Computed values

Crystal  Symmetry  Case  Method  Remark  Result  lab value
Ni$_2$GeSi  Pmc2$_1$, no. 26  -  LDA  -  volume 12.2 Å³/atom  -
Ti$_3$NbN$_4$  Cmmm, no. 65  -  vdW-DF-cx  -  density of states within about 0.4 eV of the Fermi level 0.434 states/eV per atom  -
Ag$_2$GeO$_3$  Pmmn, no. 59  (100) surface, 9.1 Å film  PET-OMAD-S (machine-learned potential)  -  surface energy 0.62 J/m2  -
InGa$_5$P$_5$As  P3m1, no. 156  neutral antisite As on the In sublattice, 48-atom cell, from the pure elements  SevenNet-l3i5 (machine-learned potential)  -  formation energy 0.90 eV  -
cuprite-structure Ag$_2$O  -  neutral O vacancy, 48-atom cell, O-rich  PBEsol  -  formation energy 0.50 eV  -
W$_4$Mo  Fmmm, no. 69  (010) surface, 6.7 Å film  PBEsol  -  mean distance to the nearest neighbour 2.664 Å; distance between the film's outermost nuclei 4.309 Å; shortest distance between two atoms 2.653 Å  -
rock salt ZrN  -  (110) surface, 6.5 Å film  PBE  -  work function 3.01 eV  ZrN (Fm-3m): work function = 3.9 eV
HfTa$_2$O$_6$  P$\bar{3}$m1, no. 164  (10$\bar{1}$0) surface, 12.6 Å film  PBE  -  surface energy 0.42 J/m2  -
InGaAsSb  R3m, no. 160  neutral antisite Sb on the Ga sublattice, 52-atom cell, from the pure elements  PBE  doubtful: it includes the strain energy of another functional's geometry  formation energy 1.66 eV  -
Ba$_2$H$_3$NO$_6$  P$\bar{6}$2m, no. 189  -  r²SCAN  -  lattice constant a 6.933 Å; lattice constant c 3.801 Å  a = 6.907, c = 3.803 Å (150 K, diffraction)
L21 NbRu$_2$Al  -  -  PBE  -  density of states within about 0.4 eV of the Fermi level 0.124 states/eV per atom  -
NaCl-type SnSe  -  (001) surface, 6.0 Å film  r²SCAN  -  calculated band gap 1.20 eV  bulk SnSe (orthorhombic distorted rock salt): band gap = 0.9 eV (300 K, indirect)
TiW  Cmmm  (010) surface, 6.8 Å film  PBEsol  -  surface energy 2.71 J/m2  -
SrPd$_2$Ge$_2$  I4/mmm, no. 139  (100) surface, 4.4 Å film  PBEsol  -  density of states within about 0.2 eV of the Fermi level 0.621 states/eV per atom  -
L10 MnGa  -  -  PBE  -  density of states within about 0.2 eV of the Fermi level 0.470 states/eV per atom; mean Fermi velocity 5.191 10⁵ m/s; spin polarisation near the Fermi level -28.14 %; largest spin moment on one atom 2.472 μB  -
Ge7C  P3m1  neutral Ge vacancy (site 7 of 7), 32-atom cell  LDA  -  density of states within about 0.4 eV of the Fermi level 0.242 states/eV per atom  -